Task: estimate the MACE-MPA-0 (machine-learned potential) result for CuAlCl4 in Cmmm (at 6 GPa).
Answer: mean atomic volume 19 Å³ per atom
Experiment gives CuAlCl4 (Pna21) at ambient pressure a volume of 25.06 Å³/atom (293 K, diffraction).

Task: estimate the PBEsol result for MgAgCu in Imma (+2% axial strain in the [010] direction).
Answer: mean atomic volume 16 Å³ per atom

Task: estimate the PBE result for MgCd₂S₂Se in P3m1.
Answer: mean atomic volume 26 Å³ per atom

Q: What does PBE+U give for Ba₄V₂O₇ in P2₁/c?
A: The mean atomic volume is 17 Å³ per atom.

Q: What does PET-OMAD-S (machine-learned potential) give for Sc₂AsN in Cm?
A: The mean atomic volume is 19 Å³ per atom.

Task: estimate the r2SCAN+rVV10 result for ZnHgI4 in P-4m2 (-2.4% uniaxial strain along [100]).
Answer: mean atomic volume 38 Å³ per atom

Q: What does PBE give for ordered In₀.₅Al₀.₅P₀.₇₅As₀.₂₅ in R3m (-1.2% biaxial strain parallel to (0001))?
A: The mean atomic volume is 24 Å³ per atom.

Task: estimate the CHGNet 0.3.0 (machine-learned potential) result for Sr₂Pb₂ZrSnTi₂O₁₂ in I4mm (-1% biaxial strain parallel to (110)).
Answer: mean atomic volume 13 Å³ per atom

Task: estimate the PBEsol+U result for ordered Cd₀.₅Zn₀.₅S in P4̄m2.
Answer: mean atomic volume 22 Å³ per atom

Task: estimate the r2SCAN result for calcite-type aluminum orthoborate in R3̄c.
Answer: mean atomic volume 8 Å³ per atom
As measured, it has a volume of 7.91 Å³/atom (diffraction).

Task: estimate the PBE result for ordered GaP₀.₂As₀.₄Sb₀.₄ in R3m.
Answer: mean atomic volume 26 Å³ per atom

Q: What does PET-OMat-S (machine-learned potential) give for Sc₂YAlN₄ in Cm?
A: The mean atomic volume is 12 Å³ per atom.

Q: What does PBEsol give for Ta₂VN₃ in P6̄?
A: The mean atomic volume is 11 Å³ per atom.

Q: What does r2SCAN give for HfZrTiN₃ in P3m1 (-0.8% biaxial strain parallel to (0001))?
A: The mean atomic volume is 11 Å³ per atom.

Q: What does PBEsol give for YCd₃ in Fm3̄m (P = 1 GPa)?
A: The mean atomic volume is 22 Å³ per atom.
In experiments on YCd3 (Fm-3m) at ambient pressure, the volume is 25.45 Å³/atom (diffraction).

Task: estimate the PBE+D3(BJ) result for CsRbAgInCl₆ in F4̄3m.
Answer: mean atomic volume 29 Å³ per atom

Q: What does CHGNet 0.3.0 (machine-learned potential) give for ordered Sc₀.₆Al₀.₄N in I4/mmm?
A: The mean atomic volume is 10 Å³ per atom.

Task: estimate the CHGNet 0.3.0 (machine-learned potential) result for ScBi₂FeO₆ in R3.
Answer: mean atomic volume 13 Å³ per atom

Q: What does LDA give for alpha-cristobalite germanium dioxide in P4₁2₁2?
A: The mean atomic volume is 14 Å³ per atom.
Experiment gives GeO2 (P42/mnm) a volume of 9.23 Å³/atom (diffraction).

Q: What does PBEsol give for TiSn₃O₈ in I4̄2m?
A: The mean atomic volume is 11 Å³ per atom.

Task: estimate the CHGNet 0.3.0 (machine-learned potential) result for VRuO4 in Cmmm (-2.4% uniaxial strain along [001]) (remark: doubtful: it relaxed to a cell whose proportions differ from the given one's by over 8%).
Answer: mean atomic volume 11 Å³ per atom

Q: What does rSCAN give for KMgSb in P4/nmm (-4.5% biaxial strain parallel to (001))?
A: The mean atomic volume is 30 Å³ per atom.
Experiment gives unstrained KMgSb (P4/nmm) a volume of 31.65 Å³/atom (diffraction).

Q: What does LDA give for Y₄AsO₄Cl in P2/m?
A: The mean atomic volume is 16 Å³ per atom.

Task: estimate the PET-MAD-S 1.6 (machine-learned potential) result for Ba₂PbSn₃O₉ in P4/mmm (P = 7.5 GPa).
Answer: mean atomic volume 13 Å³ per atom